First-principles data

formula	symmetry	theory	remark	formation energy [eV per atom]	experimental value
Co1 Pd1 Si2	Pmc2_1	DFT-PBE	-	-0.48	-
MgHgSe2	R3m	DFT-r2SCAN	-	-0.84	-
In1 O3 Sc1	P3m1	DFT (LDA)	-	-2.76	-
kyanite (Al2SiO5)	-	DFT-PBE	-	-2.90	formation enthalpy = -2594 kJ/mol (298 K, NIST-JANAF thermochemical tables)
Cs2 I6 W1	Fm-3m	DFT-PBE	-	-0.90	-
N2 Nb1 Ru1	P2/m	DFT-PBEsol	doubtful: it includes the strain energy of another functional's geometry	-0.57	-
Ge1 O8 Sn3	Immm	SevenNet-l3i5 (machine-learned potential)	-	-1.60	-
Al1 Ga1 In3 N5	Cm	DFT (LDA)	doubtful: it includes the strain energy of another functional's geometry	-0.33	-
h-ScN	P6_3/mmc	DFT-PBE	-	-1.83	ScN (Fm-3m): formation enthalpy = -284.5 kJ/mol (single crystal, 298 K)
Al2B4N5As	P3m1	PBE+D3	doubtful: it includes the strain energy of another functional's geometry	-0.59	-
Si5Ge3Sn2	R3m	DFT-r2SCAN	doubtful: it includes the strain energy of another functional's geometry	0.13	-
Mg2 O4 Si1	P-3m1	DFT-PBEsol	-	-2.87	Mg2 O4 Si1 (forsterite, Pnma): formation enthalpy = -2173 kJ/mol (298.15 K)
Zr2CS MAX phase	P63/mmc	DFT (LDA)	doubtful: it includes the strain energy of another functional's geometry	-1.54	-
Hf1 O6 Sr2 Ti1	P4/mmm	DFT-r2SCAN	-	-3.52	-
Ag1 Fe5 Ni4 Pt2	Pmm2	vdW-DF2	doubtful: it includes the strain energy of another functional's geometry	0.10	-
YAlS3	Imma	SevenNet-0 (machine-learned potential)	-	-1.43	-
α-Si3N4	P31c	PBE+D3	doubtful: it includes the strain energy of another functional's geometry	-1.23	formation enthalpy = -828.7 kJ/mol (powder, 298.15 K, fluorine combustion calorimetry)
Bi1 Sb1	R3m	TPSS	-	-0.01	-
Ag2 I6 Mn1 O18	P3	PBE+U	-	-0.86	-
Sn6C5Ge	P3m1	MACE-MPA-0 (machine-learned potential)	doubtful: it includes the strain energy of another functional's geometry	0.71	-
O1 Sn1	Pmn2_1	vdW-DF	-	-1.36	O1 Sn1 (P4/nmm): formation enthalpy = -68.4 kcal/mol, or -1.48 eV/atom (single crystal, 298 K)
Ag1 Al1 Co1	I4mm	MACE-MPA-0 (machine-learned potential)	-	-0.08	-
MnGeSSe	Pmn21	DFT (LDA)	-	-0.32	-
Al1 O3 Ti1	R-3	DFT-PBEsol	-	-3.02	-